formula  space group  system  expt.  method  remark  result
tetragonal NaBO2  I-42d, No. 122  -  Na2B2O4 (R-3c): formation enthalpy -1958.1 kJ/mol (298 K)  RPA@r2SCAN  -  formation energy from the elements -2.42 eV per atom
orthorhombic YSeI  Pmmn, No. 59  -  -  HSE06+D3  -  calculated energy gap 3.18 eV
triclinic MgGa2SeSTe2  P1, No. 1  -  -  DFT (r2SCAN)  doubtful  average electron effective mass 0.24 mₑ
trigonal InAl2N3  P-3m1, No. 164  pressure: 9 GPa  -  DFT (r2SCAN)  -  cell volume per atom 9.4 A^3/atom
K2NaLiSSe  Pmm2  -0.5% biaxial strain in the (100) plane  -  r2SCAN+D3(BJ)  -  min. optical phonon freq. at Γ (imag. as negative) 83.96 cm⁻¹; average high-frequency dielectric constant 3.475; zero-frequency electronic refractive index (directional average) 1.864
trigonal LaTiTaO6  P-31c, No. 163  (0001) in-plane biaxial strain of +1%, no out-of-plane cell relaxation  -  DFT (r2SCAN)  -  avg. NN distance r_NN 2.031 Å; minimum first-shell distance around O 1.973 Å; largest O–ligand distance in the first coordination shell 1.991 Å
monoclinic Na2Al2OSe3  C2, No. 5  -  -  DFT (PBEsol)  -  average electron effective mass 0.24 mₑ
Al5P4Sb  R3m  -  -  hybrid DFT (HSE06)  -  calculated minimum direct energy gap 1.405 eV
hexagonal GaB2  P6/mmm, No. 191  -  -  DFT-LDA  -  min. optical phonon freq. at Γ (imag. as negative) 94.11 cm⁻¹
chalcopyrite ZnGeSb2  -  -  -  DFT (PBEsol)  -  incompressibility 52 GPa
orthorhombic CuSnSb2  Cmmm, No. 65  -  -  hybrid DFT (HSE06)  -  calculated energy gap 0.00 eV
Zn2Cd3Te5  I-4m2  -  Zn0.40Cd0.60Te (alloy, F-43m): band gap 1.84 eV (film, 4.5 K, exciton photoluminescence plus binding energy)  vdW-DF2  doubtful: the gap is so narrow that the bands may be crossed or inverted  calculated energy gap 0.09 eV